Computed values

MoSi<sub>2</sub>C<sub>3</sub> in P3m1 by DFT (PBE) → lattice constant a 3.109 Å, lattice constant c 16.10 Å
HfTiO4 in C2/m by DFT (PBEsol) → energy of formation -3.36 eV/atom; vs measured: HfTiO4 (orthorhombic alpha-PbO2 type, disordered, Pbcn): formation enthalpy = -2034 kJ/mol, or -3.513 eV/atom (powder, 298 K, oxide-melt solution calorimetry with tabulated oxide enthalpies)
Ti3C2F in P-4m2, N substituting for C, 1 in 8 by DFT (PBEsol) → density of states within about 0.4 eV of the Fermi level 0.711 states/eV per atom
α-cristobalite SiO<sub>2</sub>, (0 0 1) facet, d<sub>slab</sub> = 10.6 Å by DFT (PBEsol) → mean distance to the nearest neighbour 1.594 Å, distance between the film's outermost nuclei 9.617 Å, shortest distance between two atoms 1.519 Å
In<sub>2</sub>Ga<sub>2</sub>SSe<sub>3</sub> in P3m1, Ge<sub>Ga</sub> (site 2 of 2), 1 in every 8 substituted by r²SCAN+rVV10 (remark: doubtful: the moment doesn't fit the electron count, so bands are partly filled on this k-mesh) → net spin moment of the cell 0.577 μB, largest spin moment on one atom 0.093 μB
ordered Ga<sub>0.5</sub>Al<sub>0.5</sub>N in Pmc2<sub>1</sub>, (0 1 0) facet, d<sub>slab</sub> = 10.9 Å by DFT (PBEsol) → electron affinity 3.62 eV
intermetallic Zr<sub>2</sub>NiZnAl<sub>2</sub> in C2/m by PET-OMat-S (machine-learned potential) → volume 17.0 Å³/atom
InGaB6Sb8 in Amm2 by PET-OMat-S (machine-learned potential) → longitudinal speed of sound in a polycrystal 4.812 km/s, transverse speed of sound in a polycrystal 2.804 km/s, elastic Debye temperature 333.3 K
Sn2GeSi in Cm by DFT (PBEsol) → volume 21.9 Å³/atom
NbOI<sub>2</sub> in C2, nanosheet, number of layers: 1 by PBE+D3(BJ) → mean distance to the nearest neighbour 2.347 Å, height between the outermost atoms 4.600 Å, lattice constant a 3.887 Å, lattice constant b 7.490 Å
TiTaNbC<sub>3</sub> (titanium tantalum niobium carbide) in I4mm, (1 1 0) facet, d<sub>slab</sub> = 8.9 Å by MACE-MPA-0 (machine-learned potential) → surface energy 1.90 J/m2
Cs<sub>2</sub>MgZnF<sub>6</sub> (cesium magnesium zinc fluoride) in Fm-3m, Sb<sub>Zn</sub>, 1 in every 4 substituted by DFT-LDA → net spin moment of the cell 1 μB, largest spin moment on one atom 0.581 μB
ordered Ga<sub>0.2</sub>Al<sub>0.8</sub>Sb in Cm, Te<sub>Sb</sub> (next to 4 Al), 1 in every 15 substituted by DFT-LDA (remark: doubtful: it includes the strain energy of another functional's geometry) → substitution energy 0.54 eV
BN in P-6m2, neutral N vacancy (site 1 of 2), under -3% of biaxial strain in the (0001) plane, 36-atom cell by rev-vdW-DF2 → mean outward shift of the defect site's first shell of neighbours -0.147 Å, largest shift of a host atom 0.147 Å
MnBiSbTe<sub>4</sub>, nanosheet by DFT (PBEsol) → electron affinity 4.13 eV
ZrN (zirconium nitride) in P6<sub>3</sub>/mmc by DFT (PBE) → density of states within about 0.4 eV of the Fermi level 0.281 states/eV per atom
intermetallic TiNbCo<sub>4</sub> in F-43m, V<sub>Nb</sub><sup>0</sup>, 24-atom supercell, referenced to the pure elements by DFT (r2SCAN) (remark: doubtful: it includes the strain energy of another functional's geometry) → defect formation energy 0.65 eV
Sn<sub>2</sub>Si<sub>3</sub>C<sub>2</sub>Ge<sub>3</sub> in R3m by DFT (PBEsol) (remark: doubtful) → density of states within about 0.2 eV of the Fermi level 0.196 states/eV per atom
rock-salt CaTe, (0 0 1) facet, d<sub>slab</sub> = 12.6 Å by DFT (PBEsol) → calculated smallest direct gap 1.602 eV
Cd<sub>2</sub>ZnTe<sub>3</sub> (cadmium zinc telluride) in Imm2, (0 1 0) facet, d<sub>slab</sub> = 13.5 Å by HSE06@PBE → ionization energy 5.57 eV
BaTa<sub>2</sub>O<sub>6</sub> (barium tantalum oxide) in Pbam by DFT (PBEsol) → bulk modulus 133 GPa
V<sub>2</sub>O<sub>5</sub> (vanadium oxide), film with its surfaces parallel to the (010) planes, thickness ~12 Å, Se replacing the outermost O atoms by DFT (PBEsol) → ionization energy 6.12 eV
ordered GaTe<sub>0.75</sub>S<sub>0.25</sub> in P3m1 by PBE+D3(BJ) → lattice constant a 3.975 Å, lattice constant c 16.26 Å
LaRu<sub>3</sub>Si<sub>2</sub> (lanthanum ruthenium silicide) in P6/mmm, Ga<sub>Si</sub>, 8.33% Ga doping by DFT (PBE) → density of states within about 0.4 eV of the Fermi level 0.813 states/eV per atom